Formula; Space group; Method; Result; observed
triclinic CoF12O4S2Sb2; P-1; r²SCAN+U+rVV10; μ_0M_s 0.11 T; -
rhombohedral InO6Y3; R-3; GW (G0W0@r²SCAN); computed bandgap energy 5.71 eV; Y1.5In0.5O3 (alloy, Ia-3): band gap = 4.7 eV (film, UV-vis transmission)